- zinc cyanamide [R-3m, rhombohedral]: BEEF-vdW cell volume per atom 11.2 A^3/atom; vs measured: ZnCN2 (I-42d): volume 13.16 Å³/atom (293 K, diffraction)
- M-type lutetium tantalate: GGA-PBEsol cell volume per atom 11.7 A^3/atom; vs measured: LuTaO4 (P2/c): volume 11.92 Å³/atom (diffraction)
- LaSc3As2P2 [Cmmm], 1 + 1 superlattice: MACE-MPA-0 (machine-learned potential) cell volume per atom 21.9 A^3/atom
- orthorhombic gallium(III) selenide [Imm2, orthorhombic]: PET-MAD-S 1.6 (machine-learned potential) cell volume per atom 25.3 A^3/atom; vs measured: Ga2Se3 (Cc): volume 24.56 Å³/atom (diffraction)
- Ti4PdCu [Cmmm, orthorhombic]: MACE-MPA-0 (machine-learned potential) cell volume per atom 15.7 A^3/atom
- LaScW2Fe2 [Pmna, orthorhombic], (2,2) superlattice: SevenNet-0 (machine-learned potential) (remark: doubtful: it relaxed to a cell whose proportions differ from the given one's by over 8%) cell volume per atom 18.0 A^3/atom
- WNbSe2S2 [P3m1, trigonal], (4,4) superlattice: r2SCAN+D3(BJ) cell volume per atom 19.9 A^3/atom
- MoAsP [Pmc2_1, orthorhombic], (1,1) superlattice: r²SCAN cell volume per atom 15.9 A^3/atom
- HfRuGe [P-6m2, hexagonal]: r2SCAN+SOC cell volume per atom 16.5 A^3/atom
- CsHTe [P2_1/m, monoclinic]: r²SCAN cell volume per atom 40.4 A^3/atom
- Hf2Ni8AgHg [Pmn21], 2 + 2 superlattice: r²SCAN cell volume per atom 13.0 A^3/atom
- V5Ru [Cmmm, orthorhombic]: HSE06 cell volume per atom 12.9 A^3/atom
- K2BiSbS2Te2 [P2_1/m, monoclinic], (2,2) superlattice: MACE-MPA-0 (machine-learned potential) cell volume per atom 32.2 A^3/atom
- Co4Pt2Cu3Ni3 [Pmc2_1, orthorhombic], (2,2) superlattice: SevenNet-0 (machine-learned potential) cell volume per atom 12.1 A^3/atom
- LaPrS2Cl2 [P4mm, tetragonal], (1,1) superlattice: r²SCAN (remark: doubtful: the cell isn't fully relaxed) cell volume per atom 23.3 A^3/atom
- B1 zinc selenide: r2SCAN+D3(BJ) cell volume per atom 18.4 A^3/atom; vs measured: ZnSe (F-43m): volume 22.76 Å³/atom (diffraction)
- Ta2AsP [Cm]: GGA-PBEsol cell volume per atom 16.3 A^3/atom
- CoIn2 [I4/mcm]: HISS (remark: doubtful) cell volume per atom 18.7 A^3/atom; vs measured: CoIn2 (Fddd): volume 18.46 Å³/atom (diffraction)
- MgGeSbAs [P-4, tetragonal], (2,2) superlattice: GGA-PBEsol cell volume per atom 27.6 A^3/atom
- MgCuAgSnTe4 [P2, monoclinic], (2,2) superlattice: r²SCAN cell volume per atom 31.7 A^3/atom
- lanthanum iodide [P6_3/m, hexagonal]: GGA-PBEsol cell volume per atom 38.0 A^3/atom
- chalcopyrite CuTlSe2: r²SCAN cell volume per atom 25.7 A^3/atom; vs measured: volume 24.81 Å³/atom (diffraction)
- Pt6AgAu [P4/mmm, tetragonal], (1,1) superlattice: vdW-DF-cx cell volume per atom 15.6 A^3/atom
- TiCu5 [Cmmm, orthorhombic]: EAM (force field) (remark: doubtful: it relaxed to a cell whose proportions differ from the given one's by over 8%) cell volume per atom 13.1 A^3/atom